According to r²SCAN, fluorite-type Al$_{2}$Pt (Fm-3m) has a c$_{44}$ of 50.30 GPa, a VRH Poisson's ratio of 0.359, a longitudinal sound velocity v$_{l}$ (polycrystalline) of 5.018 km s⁻¹, a shear sound speed (polycrystalline) of 2.353 km s⁻¹ and a θ$_{D}$ from the mean sound velocity of 306.0 K. At the GGA-PBE level, ZrNbTi2O8 (C222) (+2.4% biaxial strain in the (010) plane) shows a computed band gap of 0.0 eV. At the PW91 level, ScAlN$_{2}$ (Cm) shows an electron effective mass m* of 1.03 m0. At the r²SCAN level, SnFeGe (Ima2) (no spin) (remark: doubtful: it includes the strain energy of another functional's geometry) shows a ΔE relative to the FM-initialized calculation of 506.1 meV per Fe atom. According to revPBE, ZrN (Fm-3m) (at 10 GPa) has a mean atomic volume of 12 Å³/atom. As measured, ZrN (Fm-3m) at ambient pressure has a volume of 11.99 Å³/atom (diffraction). According to Stillinger-Weber (force field), Zn10SSe8Te (Cm) has a bulk modulus K of 71 GPa. According to SevenNet-l3i5 (machine-learned potential), MgZnO$_{2}$ (R-3m) has a mean atomic volume of 10 Å³/atom. At the PET-OMat-S (machine-learned potential) level, LaNi2SnPb (I4mm) shows a wavenumber of the lowest-lying optical phonon at the Brillouin zone centre (negative if imaginary) of -55.98 cm-1. At the GGA-PBE level, Mg$_{3}$Sc$_{2}$N$_{4}$ (C2/c) shows a density of 3.161 g/cm^3, a mean nearest-neighbour (NN) spacing of 2.107 Å, a unit cell dimension a of 9.940 Å, a unit-cell parameter b of 7.224 Å, a length of lattice vector c of 6.406 Å and an angle between the a and c axes of the conventional cell of 90.89 deg. According to GGA-PBEsol, In$_{5}$P$_{2}$As$_{3}$ (R3m) has a formation energy per atom of -0.2 eV/atom. According to optB88-vdW, TiO$_{2}$-B (+2.4% biaxial strain in the (010) plane, other dimensions held) has an electron effective mass m* of 1.98 m0. Experimentally, unstrained TiO2 (anatase, I41/amd) has an electron mass of 1 m_e (approximate). According to WC, Ti2MoN3 (Immm) (at 12 GPa) has a DOS near E$_{F}$ (about ±0.2 eV) of 0.434 states/eV per atom. At the MACE-MPA-0+D3(BJ) (machine-learned potential) level, Ca2TiSnO6 (Fm-3m) shows a wavenumber of the lowest-lying optical phonon at the Brillouin zone centre (negative if imaginary) of -229.6 cm-1. At the GGA-PBEsol level, KBSe$_{2}$ (Cm) (at 5 GPa) shows a mean atomic volume of 21 Å³/atom. According to rev-vdW-DF2, ZnSnGe$_{2}$O$_{4}$ (I4mm) has a density of 5.479 g/cm^3, a mean nearest-neighbour (NN) spacing of 2.071 Å, a unit cell dimension a of 3.701 Å, a length of lattice vector c of 17.41 Å and a mean distance between the zinc site and the 4 closest atoms of 2.033 Å. At the rev-vdW-DF2 level, CaYAsS (P4/mmm) shows a DOS near E$_{F}$ (about ±0.2 eV) of 0.030 states/eV per atom, an arithmetic mean of the Voigt and Reuss shear moduli of 49.98 GPa, an E$_{Hill}$ of 121.0 GPa, a c$_{11}$ of 131.9 GPa, a c$_{12}$ of 58.46 GPa and a c$_{13}$ of 21.95 GPa.